DFT results

Q: What does r2SCAN+rVV10 give for NaCs6SbPo (space group P-6, No. 174)?
A: The volume per atom is 60.1 A^3/atom.

Task: estimate the PBE result for Ni3Co4Tm3B2 (space group C2/m, No. 12).
Answer: incompressibility 153 GPa

Task: estimate the r2SCAN+rVV10 result for vacancy-ordered double perovskite Cs2HfBr6 (space group Fm-3m).
Answer: volume per atom 34.7 A^3/atom

Q: What does PBE give for PdTa2H2 (space group I4/mmm, No. 139)?
A: The volume per atom is 11.0 A^3/atom.

Task: estimate the r2SCAN result for VCuRb2S4 (space group Fddd, No. 70).
Answer: volume per atom 36.8 A^3/atom

Task: estimate the HSE06 result for V2SrO6 (space group I4/mmm, No. 139).
Answer: calculated minimum direct energy gap 2.81 eV

When NbCu3Se4 (P-43m) is measured, the smallest direct gap is 2.45 eV (powder, optical absorption).
Task: estimate the r2SCANh result for sulvanite NbCu3Se4 (space group P-43m, No. 215).
Answer: calculated minimum direct energy gap 2.66 eV, calculated density 5.44 g/cm³ and decomposition energy (negative if stable) -116 meV per atom

Q: What does r2SCAN give for Ag2ZnHfTe4 (space group P-42m)?
A: The calculated density is 6.16 g/cm³, the decomposition energy (negative if stable) is 20 meV per atom and the cohesive energy Ec is 3.36 eV atom⁻¹.

Task: estimate the DD-r2SCANH with spin-orbit coupling result for orthorhombic LaScO3 (space group Pnma).
Answer: DD-r²SCANH direct–fundamental gap difference Eg,dir − Eg 0.00 eV

When Rb2NaYF6 (Fm-3m) is measured, the volume is 17.59 Å³/atom (diffraction).
Q: What does r2SCAN give for elpasolite Rb2NaYF6 (space group Fm-3m)?
A: The volume per atom is 17.2 A^3/atom.

Q: What does r2SCAN+rVV10 give for Na4O4H2 (space group I4/mmm, No. 139)?
A: The formation energy from the elements is -1.29 eV atom⁻¹.

Task: estimate the r2SCAN result for Mn2PbBaO6 (space group P63/mmc, No. 194).
Answer: calculated density 7.44 g/cm³, decomposition energy (negative if stable) 33 meV per atom and cohesive energy Ec 5.00 eV atom⁻¹

Task: estimate the PBE result for NbO (space group P-6m2, No. 187).
Answer: incompressibility 243 GPa

Task: estimate the PBE result for MoKF5 (space group P4/mmm, No. 123).
Answer: calculated density 2.91 g/cm³, decomposition energy (negative if stable) 5 meV per atom and cohesive energy Ec 4.47 eV atom⁻¹

Q: What does r2SCAN give for GdSc3(BO3)4 (space group R32)?
A: The volume per atom is 10.9 A^3/atom.

Q: What does r2SCAN+U give for Al2CrO4 (space group I41/amd)?
A: The total magnetic moment per atom is 0.00 μB per atom.